Simulation summary

formula, symmetry, case, theory, remark, result, experiment
Cd4ZnS5, "R3m, no. 160", -, mBJ, -, mean electron effective mass 0.25 m_e, -
CoPt4, "I4/mmm, no. 139", -, r²SCAN+SOC, -, net magnetic moment 0.60 μB/atom, -
Pb5SSeTe3, R3m, -, HSE06, -, calculated band gap 1.10 eV, -
MgCu2HfTe4, "I-42m, no. 121", -, TM, -, calculated band gap 0.99 eV, -
V2TiReS8, "Pmm2, no. 25", "Pmm2 site ordering, fraction of unlike pairs = 0%", PBEsol+DMFT, -, calculated band gap 0.00 eV, -
FePd2Co2Pt4, "Cm, no. 8", in the FeCu2Co2Pt4 lattice, r2SCAN, -, mean distance to the nearest neighbour 2.608 Å; mean distance from the Pd site to its 12 nearest neighbours 2.670 Å, -
Fe7InN2, Fm-3m, -0.75% biaxial strain in the (001) plane, HSE06, doubtful, "energy relative to the unstrained cell 0.941 meV/atom; mean in-plane stress, positive in tension -2.062 GPa", -
potassium hexaboride, "Pm-3m, no. 221", -, r2SCAN, -, formation energy -0.08 eV/atom, -
W2B3, "Imm2, no. 44", "biaxial ε∥ = +1%, (100) plane", r2SCAN, -, calculated band gap 0.00 eV, -
nickel titanium, "P4/nmm, no. 129", -, r2SCAN, -, lattice constant a 3.087 Å; lattice constant c 5.642 Å; density 6.581 g/cm³; mean distance to the nearest neighbour 2.482 Å; shortest distance from Ni to another atom 2.482 Å, "TiNi (high-temperature phase, Pm-3m): density = 6.45 g/cm³ (Nitinol, near-equiatomic)"
V2FePt9, "P4/mmm, no. 123", -, PBEsol, -, lowest optical phonon at the zone centre (negative if imaginary) 67.55 cm⁻¹, -
C6H6Te6, "P21/c, no. 14", -, r²SCAN+D3(BJ), -, volume 18.7 Å³/atom, -
LaV2, P6/mmm, -, MS-PBEl, not the ground state; doubtful, volume 20.6 Å³/atom, -
NiCo6Ge, "P-6m2, no. 187", "biaxial ε∥ = -1.5%, (0001) plane", LDA, -, net magnetic moment 1.05 μB/atom, -
ZrHf4Co, "P4/mmm, no. 123", uniaxial [001] strain of -2.4%, r2SCAN, -, lattice constant a 3.198 Å; lattice constant c 11.67 Å; density 12.03 g/cm³; mean distance to the nearest neighbour 2.916 Å; shortest distance from Zr to its first shell of neighbours 3.180 Å; longest distance from Zr to its first shell of neighbours 3.198 Å, -
UAu2, "Cmmm, no. 65", -, SevenNet-l3i5 (machine-learned potential), -, volume 20.7 Å³/atom, UAu2 (P-3m1): volume = 20.30 Å³/atom (diffraction)